* MnGa4 [Im-3m]: PBE highest spin magnetic moment among all atomic sites 1.131 Bohr magnetons; vs expt.: ordered moment 0.8 μB (for Mn, at 1.5 K, by neutron powder diffraction, on a polycrystal)
* tetragonal ordered Sn0.5Ge0.5 [I-4m2], under 6 GPa: PBEsol+SOC volume per atom 21.1 Å3/atom
* orthorhombic Sc2ZrHfO7 [Cmc21]: TPSS CBM effective mass 2.40 m_0
* Hf2ZrTiO8 [Pmm2]: SevenNet-0 (machine-learned potential) volume per atom 11.1 Å3/atom
* cubic NbMnCoGa [F-43m]: SevenNet-l3i5 (machine-learned potential) volume per atom 13.4 Å3/atom
* hexagonal Bi2GaAlO6 [P-6m2]: SevenNet-0+D3(BJ) (machine-learned potential) bulk modulus B 162 GPa
* cubic titanium [Fm-3m]: EAM (force field) volume per atom 17.8 Å3/atom; vs expt.: Ti (P63/mmc): volume 17.64 Å³/atom (diffraction)
* tetragonal CdSnO2 [P4/mmm]: PBE DOS within ~0.2 eV of EF 0.126 states/eV per atom
* Pb2ZrTiO6 [P4mm], -1% uniaxial strain along [110]: PET-OMAD-S+D3(BJ) (machine-learned potential) (remark: doubtful: it relaxed to a cell whose proportions differ from the given one's by over 8%) ΔE vs. the undeformed cell 0.762 meV/atom, uniaxial normal stress (compression negative) -1.832 GPa
* monoclinic Ni3Al4 [C2/m], [001], [010] shear strain component = +2.25%: PBEsol ⟨dNN⟩ 2.388 Å, d_min(Al–first shell) 2.374 Å, first-shell Al bond distance (max.) 2.497 Å
* BaPbSn2O6 [I4mm]: PBEsol crystallographic density Dx 8.051 g/cc, ⟨dNN⟩ 2.181 Å, cell length a 5.823 Å, unit-cell edge length c 8.249 Å, avg. NN distance at the Sn site (5 neighbors) 2.058 Å
* cubic Cs2CuAsBr6 [Fm-3m]: PBE (remark: without LO-TO splitting) top zone-centre optical mode 151 cm^-1